We ran PBEsol on ordered AgTe<sub>0.5</sub>S<sub>0.5</sub> (Cmc2<sub>1</sub>, No. 36) and found that its min. optical phonon freq. at Γ (imag. as negative) is 27.45 cm⁻¹.
When CuGaC<sub>4</sub>P<sub>3</sub>N (R3m, No. 160) is calculated with PBEsol (remark: doubtful: it relaxed to a cell whose proportions differ from the given one's by over 8%), the bulk modulus B<sub>0</sub> is 14 GPa.
We ran PBEsol on ScAsS2 (P1) (remark: doubtful) and found that its static dielectric constant ε<sub>0</sub> is 17.2.
We ran r²SCAN on CaB<sub>2</sub>HfO<sub>6</sub> (R-3c, No. 167) (-2.4% isotropic strain within the (0001) plane) and found that its energy relative to the unstrained structure is 10.89 meV atom⁻¹ and its avg. in-plane stress (+ = tension) is -6.492 GPa.
We ran r2SCAN+SOC on Sc2CrAuC (P4/mmm) (at 4 GPa) and found that its magnetization M is 0.48 μB/atom.
We ran r2SCAN+SOC on HfPt<sub>2</sub>Ge<sub>3</sub> (Pm, No. 6) and found that its DOS near E<sub>F</sub> (about ±0.2 eV) is 0.531 states/eV per atom.
Measurements on unstrained HfO2 (P21/c) find a volume of 11.53 Å³/atom (diffraction). We ran PET-OMat-S (machine-learned potential) on monoclinic hafnium oxide (P2<sub>1</sub>/c, No. 14) (-2% isotropic strain within the (010) plane) and found that its atomic volume is 11.4 Å³/atom.
We ran MN15 on YMoN<sub>3</sub> (Ama2, No. 40) (+1.5% isotropic strain within the (010) plane) and found that its calculated smallest direct gap is 3.928 eV.
We ran r²SCAN on ordered MgSn<sub>0.5</sub>Si<sub>0.5</sub>N<sub>2</sub> (I-42m, No. 121) and found that its hole eff. mass (directional harmonic avg.) is 1.385 mₑ.
When Y<sub>2</sub>Ag<sub>4</sub>Ga<sub>3</sub>Si (Amm2, No. 38) is calculated with PBEsol, the formation energy per atom is -0.44 eV per atom.
We ran HSE06 on Mo<sub>3</sub>Rh<sub>2</sub>Co (P-6m2, No. 187) (remark: doubtful: the run may have ended in a false, metastable or unconverged electronic or spin state; without LO-TO splitting) and found that its highest phonon wavenumber at q = 0 (without LO–TO splitting) is 348 cm⁻¹.
When ZrRu<sub>4</sub>Al<sub>3</sub> (P4/mmm, No. 123) is calculated with LDA, the formation energy per atom is -0.65 eV per atom.